{"formula": "NaRuB2O6", "sg": "P2_1", "xc": "r2SCAN meta-GGA", "atomic volume [Å3/atom]": 11.5}
{"formula": "GeP", "sg": "I4mm", "experimental value": "GeP (C2/m): volume = 20.75 Å³/atom (90 K, diffraction)", "xc": "r2SCAN+D4", "atomic volume [Å3/atom]": 17.8}
{"formula": "TiNb2Mo", "sg": "Fm-3m", "xc": "r2SCAN meta-GGA", "atomic volume [Å3/atom]": 17.1}
{"formula": "Fe2(OH)3Br", "sg": "Pm", "xc": "r2SCAN+rVV10", "atomic volume [Å3/atom]": 11.8}
{"formula": "FeThBr6", "sg": "C2/c", "xc": "r2SCAN+U", "atomic volume [Å3/atom]": 34.8}
{"formula": "CrTiO4", "sg": "Cmmm", "xc": "r2SCAN meta-GGA", "atomic volume [Å3/atom]": 10.0}
{"formula": "Cs2TlSbF6", "sg": "Fm-3m", "xc": "r2SCAN meta-GGA", "atomic volume [Å3/atom]": 22.7}
{"formula": "Li5GaSe4", "sg": "Pm", "xc": "HSEsol", "atomic volume [Å3/atom]": 19.0}